| crystal | symmetry | lab value | theory | remark | top optical phonon [cm⁻¹] |
|---|---|---|---|---|---|
| Co1 Ir1 W2 | P4/mmm, #123 | - | DFT (LDA) | without LO-TO splitting | 263 |
| delafossite CuInO2 | R-3m, #166 | highest zone-centre phonon = 678 cm⁻¹ (3-layer polytype, powder, Raman) | DFT-PBEsol | without LO-TO splitting | 656 |